crystal, space group, case, expt., theory, remark, result
tetragonal Zn2InTi3, P4/mmm, -, -, rSCAN, doubtful: it includes the strain energy of another functional's geometry, formation energy -0.22 eV/atom
tetragonal AlPS4 (aluminum thiophosphate), I-4, under biaxial strain of +1% in the (001) plane, unstrained AlPS4 (P222): volume = 23.99 Å³/atom (diffraction), rSCAN, -, volume 22.8 Å³/atom
hcp Fe, P63/mmc, -1.5% biaxial strain in the (11-20) plane, -, DFT-LDA, -, lowest optical phonon at the zone centre (negative if imaginary) 262.4 cm⁻¹
beta-zirconium nitride bromide, -, -, ZrNBr (Pmmn): volume = 21.37 Å³/atom (diffraction), rVV10, -, volume 19.2 Å³/atom